When AuAg2In (P4/mmm) is calculated with r2SCAN, the DOS within ~0.2 eV of E_F is 0.273 states/eV per atom, the ⟨v_F⟩ is 12.53 10⁵ m/s, the G_VRH is 22.20 GPa, the Young's modulus (Voigt–Reuss–Hill average) is 62.12 GPa, the single-crystal elastic constant C11 is 122.6 GPa and the single-crystal elastic constant C12 is 108.3 GPa.
We ran HSE06+D3(BJ) on Sn4TiS4Se6 (P3m1) (+1.5% (0001) biaxial strain) and found that its theoretical band gap is 0.88 eV.
We ran r2SCAN+rVV10 on TiMnTe4 (P-3m1) (+0.75% shear strain between [11-20] and [0001]) and found that its net spin moment is 0.52 Bohr magnetons per atom.
We ran PBEsol on B2NP (P-4m2) and found that its cell volume per atom is 8.6 Å³ per atom.
We ran PBEsol on HSE06 bands + SOC on NbOsSb (F-43m) and found that its μ_n (directional avg., T = 300 K) is 370.4 cm² V⁻¹ s⁻¹ and its isotropically averaged hole mobility (T = 300 K) is 122.6 cm² V⁻¹ s⁻¹.
We ran PBEsol on LaYCuZn (F-43m) and found that its enthalpy of formation is -0.20 eV/atom.
When V6CN2 (P312) is calculated with r2SCAN, the resistivity ρ at 300 K is 29.1 μΩ cm.
When Ga3AsBi2 (I-4m2) is calculated with optB88-vdW, the DOS within ~0.2 eV of E_F is 0.108 states/eV per atom.
When BaLa2Au (P4mm) is calculated with AM05, the cell volume per atom is 34.0 Å³ per atom.
We ran revTPSS on SrCaMgBiSb (Cmc21) (remark: doubtful: it includes the strain energy of another functional's geometry) and found that its enthalpy of formation is -0.92 eV/atom.
When hexagonal-diamond germanium (P6_3/mmc) is calculated with GFN1-xTB (tight binding), the cell volume per atom is 24.4 Å³ per atom. Experiment gives Ge (Fd-3m) a volume of 22.63 Å³/atom (298 K, diffraction).
When CsKLi2Te2 (P4mm) is calculated with PET-OMat-S (machine-learned potential), the min. optical phonon freq. at Γ (imag. as negative) is 53.88 cm⁻¹, the average lattice thermal conductivity at room temperature is 0.913 W/(m K), the lattice thermal conductivity perpendicular to the c axis at room temperature is 1.145 W/(m K), the c-axis lattice thermal conductivity at room temperature is 0.447 W/(m K) and the mean phonon thermal conductivity κ_ph at room temperature, excluding phonon-isotope scattering is 0.919 W/(m K).
We ran r2SCAN on CuZn3Te4 (P-43m) (+2% biaxial strain in the (110) plane) and found that its ρ is 5.694 g/cm³, its average nearest-neighbor distance is 2.603 angstrom, its min. Te–1NN distance is 2.573 angstrom, its maximum first-shell bond length around tellurium is 2.660 angstrom and its out-of-plane strain ε_⊥ for the (110) orientation is -2.020 %.
We ran r2SCAN on MnAlSn (Pnma) and found that its min. optical phonon freq. at Γ (imag. as negative) is 101.1 cm⁻¹.
When Hf4IrAu (P4/mmm) is calculated with PET-OMat-S (machine-learned potential), the cell volume per atom is 19.8 Å³ per atom.
We ran PBEsol on RbNaTe (P4/nmm) and found that its relative permittivity ε_r (electronic contribution, averaged over directions) is 4.342 and its n_∞ (orientational average) is 2.084.
When Au2Al (Cmc2_1) is calculated with PET-MAD-S 1.6 (machine-learned potential), the min. optical phonon freq. at Γ (imag. as negative) is 37.86 cm⁻¹.
We ran MACE-MPA-0 (machine-learned potential) on ScAlN2 (C2/m) and found that its cell volume per atom is 10.1 Å³ per atom.
When fct CoPt (+2.4% uniaxial deformation along [110]) is calculated with PBEsol+DMFT, the maximum dynamically screened moment of a d shell in the paramagnetic state is 1.429 μB, the largest unscreened (instantaneous) d-shell local moment is 1.857 μB and the mass enhancement factor is 3.338.
We ran MACE-MPA-0 (machine-learned potential) on ScPtNiIn (I-4m2) and found that its highest Γ-point phonon frequency of the simulation cell is 216.9 cm⁻¹.
When HfTaGaC (P-3m1) is calculated with HSE06, the DOS within ~0.2 eV of E_F is 0.237 states/eV per atom.
We ran r2SCAN on PdTe (R3m) and found that its lattice parameter a is 11.19 angstrom, its unit-cell parameter c is 3.770 angstrom, its ρ is 8.548 g/cm³ and its average nearest-neighbor distance is 2.689 angstrom. Experimentally, PdTe (kotulskite, nickeline type, P63/mmc) has a density of 9.18 g/cm³.
We ran HISS on PtCoO2 (R-3m) (+3% biaxial strain in the (10-10) plane) and found that its min. optical phonon freq. at Γ (imag. as negative) is 168.3 cm⁻¹.
We ran PBEsol on Cd3Cu (P4/mmm) and found that its bulk elastic modulus is 74 GPa.
We ran GFN1-xTB (tight binding) on ordered InP0.5As0.5 (R-3m) (remark: without LO-TO splitting) and found that its ω_max(Γ) is 376 cm⁻¹.
We ran PBEsol on CaInLaGa (F-43m) and found that its enthalpy of formation is -0.50 eV/atom.
We ran r2SCAN on Ba2Al3InSe4Te4 (Pm) and found that its mean Al–neighbor distance (4 nearest neighbors) is 2.528 angstrom and its mean In–neighbor distance (4 nearest neighbors) is 2.694 angstrom.
We ran RPA@r2SCAN on Rh2CuPb (Fm-3m) and found that its enthalpy of formation is -0.10 eV/atom.
When tungsten mononitride (WN) (Pnma) is calculated with HSE06, the DOS within ~0.2 eV of E_F is 0.295 states/eV per atom.
We ran HSEsol on SrMgCo2Si2 (P-3m1) (remark: doubtful) and found that its single-crystal elastic constant C44 is 42.00 GPa, its ν_H is 0.148, its polycrystalline longitudinal sound velocity is 5.368 km s⁻¹, its speed of sound (shear waves, polycrystal) is 3.450 km s⁻¹ and its Θ_D (elastic) is 431.2 K.
We ran r2SCAN+D3(BJ) on Hf3Se4Te2 (C2/m) (-3% biaxial strain in the (100) plane) and found that its lattice parameter a is 15.15 angstrom, its unit-cell parameter b is 3.716 angstrom, its unit-cell parameter c is 8.881 angstrom, its ρ is 7.653 g/cm³, its average nearest-neighbor distance is 2.695 angstrom and its min. Se–1NN distance is 2.643 angstrom.
We ran LDA+U on CsFeF6 (R-3m) and found that its harmonic mean of the directional hole effective masses is 6.051 m_e and its largest local spin magnetic moment μ_spin is 2.640 μB.